Experiment gives CaFeO2 (P-421m) a Néel temperature of 420 K. With HSE06 fit to orders, Monte Carlo, we obtain for distorted infinite-layer CaFeO2 (remark: classical, and 399 K with the quantum factor) a Néel temperature by the fit to orders in HSE06 of 266 K.
Calculations on TlCuMnS2 (space group I-4m2) (transition: Néel) with HSE06 fit to orders, Monte Carlo yield a Néel temperature by the fit to orders in HSE06 of 203 K.
With HSE06 fit to orders, Monte Carlo, we obtain for Ruddlesden-Popper Sr3Fe2O6 (remark: classical, and 453 K with the quantum factor) a Néel temperature by the fit to orders in HSE06 of 324 K.
Calculations on MgNi2F6 (space group P42/mnm) (transition: Néel) with HSE06 fit to orders, Monte Carlo yield a Néel temperature by the fit to orders in HSE06 of 15 K.
Calculations on Cu3SiO4 (space group Cmme) (transition: Néel) with HSE06 fit to orders, Monte Carlo yield a Néel temperature by the fit to orders in HSE06 of 28 K.
With HSE06 fit to orders, Monte Carlo, we obtain for ZrVO4 (space group P2/c) (transition: Néel) a Néel temperature by the fit to orders in HSE06 of 6 K.
As measured, BaCoO2 (P3121) has a Néel temperature of 335 K (by magnetic susceptibility, on a powder). With HSE06 fit to orders, Monte Carlo, we obtain for BaCoO2 (space group P3121) (transition: Néel) a Néel temperature by the fit to orders in HSE06 of 184 K.